Simulation summary

Task: estimate the DFT (PBEsol) result for a neutral titanium-on-zirconium antisite (Ti$_\text{Zr}$) (site 2 of 2) in a sheet of zirconium titanium palladium telluride (Zr$_2$TiPdTe$_8$) (36-atom simulation cell).
Answer: workfunction 4.7 eV

Task: estimate the r2SCAN meta-GGA result for Dion–Jacobson layered perovskite CsBa$_2$Nb$_3$O$_{10}$.
Answer: computed widest gap in the density of states around E$_F$ 1.852 eV and computed highest occupied to lowest unoccupied eigenvalue gap 1.852 eV
When it is measured, the optical gap is 3.25 eV (with about 10% of Ba₃Nb₅O₁₅ in the sample, at an unstated temperature, by diffuse reflectance, on a powder).

Q: What does DFT (PBEsol) give for niobium molybdenum silicide (NbMoSi) in P-62m, hexagonal?
A: The enthalpy of formation is -0.6 eV per atom.

Q: What does HSE06 hybrid DFT give for fluorine incorporated on the oxygen sublattice (F$_\text{O}$) (next to 2 W) in tungsten titanium oxide (WTiO$_4$) in Pmc2$_1$, orthorhombic (site fraction 1/16) (remark: doubtful: the average over energy may be far from the value at the Fermi level itself, and can even change the other way)?
A: The mean density of states in a window of roughly ±0.4 eV centred on E$_F$ is 0.131 states/eV per atom.

Q: What does HSE06 hybrid DFT give for FeSbSe in P2$_1$/c, monoclinic?
A: The computed energy band gap is 1.2 eV.

Q: What does DFT (PBEsol) give for the (010) face of titanium monosilicide (TiSi) in Cmcm, orthorhombic (4.7 Å thick film)?
A: The workfunction is 3.7 eV.

Q: What does HSE06 hybrid DFT give for silicon incorporated on the oxygen sublattice (Si$_\text{O}$) (next to 2 Mg and 2 Ti) in pseudobrookite-type magnesium dititanate (site fraction 1/30)?
A: The computed widest gap in the density of states around E$_F$ is 2.379 eV, the computed highest occupied to lowest unoccupied eigenvalue gap is 1.349 eV, the net spin magnetic moment per cell is 2 μ_B and the maximum spin magnetic moment on a single atom is 0.745 μ_B.
In the lab, undoped MgTi2O5 (pseudobrookite, Cmcm) shows a band gap of 3.4 eV.

Q: What does DFT (PBEsol) give for the (110) surface of Zr2NbBi in P4/mmm (7.8 Å film)?
A: The workfunction is 4.1 eV.

Q: What does DFT (PBEsol) give for tungsten diarsenide (WAs$_2$) in Cmc2$_1$, orthorhombic?
A: The mean density of states in a window of roughly ±0.2 eV centred on E$_F$ is 0.212 states/eV per atom.

Task: estimate the r2SCAN+D3(BJ) result for BiSb$_2$GaTe$_6$ in Cm, monoclinic.
Answer: V/N 33 A^3/atom

Task: estimate the r2SCAN+rVV10 result for neutral oxygen at an interstitial site (O$_\text{i}$) in CrRh$_7$ intermetallic in Fm-3m, cubic (32-atom simulation cell).
Answer: mean density of states in a window of roughly ±0.4 eV centred on E$_F$ 1.108 states/eV per atom, spin polarization near the Fermi level 15.16 %, net spin magnetic moment per cell 6.858 μ_B and maximum spin magnetic moment on a single atom 2.882 μ_B

Q: What does r2SCAN meta-GGA give for CaBiS$_2$Br in C2/m, monoclinic?
A: The computed E$_g$ (direct) is 2.468 eV.

Task: estimate the LAK result for selenium incorporated on the oxygen sublattice (Se$_\text{O}$) in plattnerite (lead dioxide) (site fraction 1/16) (remark: doubtful: it includes the strain energy of another functional's geometry).
Answer: substitution energy 3.0 eV

Task: estimate the HSE06 hybrid DFT result for Cs$_2$HfBrCl$_4$I in I4mm, tetragonal.
Answer: directionally averaged hole effective mass (harmonic mean) 1.172 m_0 and mixing enthalpy with respect to I4mm Cs$_2$HfBr$_5$I and I4mm Cs$_2$HfCl$_5$I -0.379 meV/atom

Task: estimate the r2SCAN meta-GGA result for aluminum incorporated on the zinc sublattice (Al$_\text{Zn}$) in sodium zinc phosphide (NaZnP) in P6$_3$/mmc, hexagonal (site fraction 1/8).
Answer: a-axis lattice constant 4.000 angstrom, c 8.760 angstrom, average nearest-neighbor distance at the 3-coordinate dopant site 2.323 angstrom and lattice volume change on a per-atom basis 1.721 %

Task: estimate the MS-PBEl result for the (0001) face of PtPd$_3$Bi$_8$ intermetallic in R-3, rhombohedral (11.7 Å thick film).
Answer: mean density of states in a window of roughly ±0.2 eV centred on E$_F$ 0.445 states/eV per atom